Calculated properties

According to DFT-PBEsol, the (001) surface of CdSnGe2O6 (C2/c) (7.9 Å film) has an ionization potential of 5.39 eV.
According to PET-OMat-S (machine-learned potential), Ca2 Ir1 Zn6 (P-3m1, trigonal) has a ΔE_f of -0.30 eV/atom.
At the DFT-PBEsol level, Nb3 S4 (P63/m, hexagonal) shows a DOS near E_F (about ±0.4 eV) of 0.404 states/eV per atom.
According to DFT-HSE06, Mo5 Nb2 Ta1 W1 (Cm, monoclinic) (remark: doubtful: it includes the strain energy of another functional's geometry) has a ΔE_f of -0.11 eV/atom.
According to MACE-MPA-0 (machine-learned potential), O_Br in a sheet of scandium(III) bromide (substitution level 1/24) has a substitution energy E_sub of -1.85 eV.
At the DFT-PBEsol level, Hg1 Zr1 (P4/mmm, tetragonal) shows an atomic volume of 20.6 A^3/atom. In experiments on it, the volume is 20.65 Å³/atom (diffraction).
At the DFT-PBEsol level, C1 Li1 O2 (P21/c, monoclinic) shows a lattice parameter along the a axis of 3.994 Å, a unit cell dimension b of 4.758 Å and a length of lattice vector c of 9.847 Å. Measurements on it find a = 3.4 Å (diffraction, on the paper's own axes).
According to DFT-r2SCAN, neutral V_Ni in γ′-trinickel aluminide (Pm-3m, cubic) (supercell of 32 atoms) has a mean radial shift ⟨Δr⟩ of the defect's first neighbours (negative if inward) of -0.019 Å and a largest host-atom relaxation distance of 0.048 Å.